DFT results

| compound | space group | case | experiment | theory | remark | result |
|---|---|---|---|---|---|---|
| In4GaP4As | Cm | - | - | PBEsol | - | V/N 24.8 Å³/atom |
| AlVO4 (aluminum vanadium oxide) | Cmmm | - | - | HSE06 | - | computed electronic band gap 1.48 eV |
| ordered NiGe0.25Si0.75 | Pm | uniaxially strained by +2% along [010], zero transverse strain | - | PW91 | - | computed electronic band gap 0.00 eV |
| GaBNP | P3m1 | under 5 GPa | - | PBE0@PBE | - | computed electronic band gap 2.05 eV |
| PdNi3Ge2Si2 | Pm | - | - | SevenNet-l3i5 (machine-learned potential) | - | E_form -0.42 eV per atom |
| HfNbAlC (hafnium niobium aluminum carbide) | P6_3mc | - | - | r2SCAN | - | V/N 15.4 Å³/atom |
| Zn3Cd3Se2Te4 | P3m1 | +3% strain applied along the [1-100] axis | - | Stillinger-Weber (force field) | - | energy relative to the unstrained structure 4.972 meV/atom; σ_uniaxial (tensile > 0) 1.889 GPa |
| AlAsO4 | I-4 | (001) in-plane biaxial strain of +0.8% | unstrained AlAsO4 (P3121): volume 13.66 Å³/atom (diffraction) | PBE | - | V/N 16.8 Å³/atom |
| Co2FeAl intermetallic | Cmmm | ordered Cmmm structure with 67% unlike-atom pairs | Co2FeAl (Fm-3m): saturation moment per atom 1.32 μB (low temperature compared to Tc, SQUID magnetometry) | LDA | - | total magnetic moment per atom 1.24 μB per atom |
| WFe2 Laves phase | - | - | - | MACE-MPA-0 (machine-learned potential) | - | V/N 12.2 Å³/atom |
| sphalerite (ZnS) | - | -2% strain applied along the [111] axis | unstrained ZnS (F-43m): highest zone-centre phonon 277 cm⁻¹ (Raman scattering at room temperature) | PBEsol | without LO-TO splitting | highest-frequency Γ mode without LO–TO splitting 287 cm⁻¹ |
| MnAl intermetallic | Pm-3m | - | - | PBEsol | without LO-TO splitting | highest-frequency Γ mode without LO–TO splitting 347 cm⁻¹ |